Calculated properties

compound, symmetry, method, volume [Å³/atom], experiment
Ba2H4P2O6(HPO4), P1, r2SCAN, 14, -
cubic MgPtSn, F-43m, PBE, 21, -
cubic Ni2TiSn, Fm-3m, PBE, 14, volume = 14.11 Å³/atom (diffraction)
rhombohedral HfWC2, R-3m, r2SCAN, 11, -
monoclinic TiO2, C2/m, PBE, 13, TiO2 (P42/mnm): volume = 10.41 Å³/atom (diffraction)
orthorhombic CsCr2OS2, Pmma, r2SCAN, 20, -
monoclinic SrB2O4, C2/c, r2SCAN+rVV10, 12, "SrB2O4 (Pbcn): volume = 12.26 Å³/atom (293 K, diffraction)"
TaCoNi, Imma, PBE, 13, -
triclinic Cu2GeSe3, P1, r2SCAN, 22, "Cu2GeSe3 (Cc): volume = 21.48 Å³/atom (293 K, diffraction)"
TaWGeC, P63mc, r2SCAN, 14, -
tetragonal NaCuO, I4/mmm, HSE06, 15, volume = 15.27 Å³/atom (diffraction)
tetragonal ZrF4, I4/mmm, PBE0, 14, "ZrF4 (P42/m): volume = 12.04 Å³/atom (293 K, diffraction)"
rhombohedral CsNa2FeF6, R-3, r2SCAN+U, 16, -
CrCuGa, P63/mmc, r2SCAN, 14, -
orthorhombic BaLaCu4O8, Pmmm, r2SCAN, 15, -
Sr2OI3, C2/m, r2SCAN+rVV10, 35, -
monoclinic CsCuSe4, P21, r2SCAN, 37, -
NaPt2P, P4/nmm, r2SCAN, 19, -
tetragonal Mn3O4, I41/amd, r2SCAN, 11, volume = 11.22 Å³/atom (diffraction)
orthorhombic CuBS2, Pna21, PBE, 14, -
elpasolite Cs2NaLaBr6, Fm-3m, r2SCAN+rVV10, 38, -
orthorhombic TmMn6Al6, Imm2, r2SCAN, 15, -
rhombohedral Mg3WO6, R3, r2SCAN, 10, -
CaOs2B2, Fddd, r2SCAN, 15, -
Be4SiB4, Cc, PBE, 8, -
trigonal NaVWCl6, P312, r2SCAN+U, 26, -
orthorhombic K2CuMnCl6, Cmc21, r2SCAN+U+rVV10, 23, -
KCu3Cd(CN)6, C2, r2SCAN, 19, -
orthorhombic BaCa2F6, Immm, r2SCAN, 15, -
cubic Laves phase ThIr2, -, r2SCAN, 19, volume = 18.60 Å³/atom (diffraction)
orthorhombic CaNiSi3, Cmmm, r2SCAN, 17, -
Ni2Ga2Sn, P3m1, PBE, 16, -